Co2FeMn (space group P4/mmm) by r²SCAN => atomic volume 11.5 Å³ per atom
In5Y3 (space group Cmcm) by r²SCAN => atomic volume 25.8 Å³ per atom
Ba4In2S5Te2 (space group P4/mbm) by r2SCAN+rVV10 => atomic volume 29.8 Å³ per atom
rock-salt strontium oxide by r2SCANh => atomic volume 17.1 Å³ per atom [experiment: volume = 14.99 Å³/atom (diffraction)]
neodymium oxyselenide (space group P-3m1) by HSE06+D3 => atomic volume 18.8 Å³ per atom [experiment: volume = 19.12 Å³/atom (diffraction)]
La2Zr2O7 (space group C2/m) by r²SCAN => atomic volume 18.2 Å³ per atom [experiment: La2Zr2O7 (Fd-3m): volume = 14.26 Å³/atom (diffraction)]
zirconium ditelluride (space group P-3m1) by vdW-DF-cx => atomic volume 28.9 Å³ per atom
LaNb7O12 (space group P21/c) by r2SCAN+rVV10 => atomic volume 12.4 Å³ per atom
Mo3Nb (space group Immm) by r²SCAN => atomic volume 16.2 Å³ per atom
BiO3Tl (space group R3c) by r2SCANh => atomic volume 15.5 Å³ per atom
BaMo4O24P6 (space group P1) by r2SCAN+U => atomic volume 13.7 Å³ per atom
GaGeTi (space group Cmcm) by r²SCAN => atomic volume 15.8 Å³ per atom
N4NbTi4 (space group I4/m) by r²SCAN => atomic volume 10.7 Å³ per atom
RhPd3Sb8 (space group P2/m) by r2SCAN+rVV10 => atomic volume 23.2 Å³ per atom
CHf2N (space group R-3m) by optB86b-vdW => atomic volume 12.0 Å³ per atom
AsOY2 (space group R-3m) by r²SCAN => atomic volume 18.9 Å³ per atom
Ba5Bi2O2 (space group Ima2) by r²SCAN => atomic volume 36.1 Å³ per atom
Tl3AsO4 (space group P63) by r²SCAN => atomic volume 21.5 Å³ per atom
BaCuS3Sc (space group Cmcm) by HSE => atomic volume 21.4 Å³ per atom
BiCsTe3Zn (space group Cmcm) by r2SCAN+rVV10 => atomic volume 36.3 Å³ per atom
L10 GaTi (space group P4/mmm) by r²SCAN => atomic volume 15.4 Å³ per atom
HoCo4Ni (space group P-6m2) by r²SCAN => atomic volume 13.5 Å³ per atom
Gd3CuO6 (space group Cmmm) by r2SCAN+U => atomic volume 14.3 Å³ per atom
Zr9Co7In14 (space group Fm-3m) by r²SCAN => atomic volume 19.5 Å³ per atom
B2NbNi (space group Pnma) by r²SCAN => atomic volume 9.6 Å³ per atom
SbScTi (space group P4/nmm) by r2SCAN+rVV10 => atomic volume 20.8 Å³ per atom
Al2O15Ti7 (space group C2/m) by r²SCAN => atomic volume 10.4 Å³ per atom [experiment: volume = 10.13 Å³/atom (diffraction)]
NOTi4 (space group Fdd2) by r²SCAN => atomic volume 12.2 Å³ per atom
Bi3MgO6 (space group R-3) by r2SCAN+rVV10 => atomic volume 14.9 Å³ per atom
Ga2Te3 (space group Cc) by GGA-PBEsol => atomic volume 30.5 Å³ per atom
BiCuSe (space group Pmn21) by r²SCAN => atomic volume 22.5 Å³ per atom
AlBS4Zn (space group I-4) by HSE => atomic volume 18.9 Å³ per atom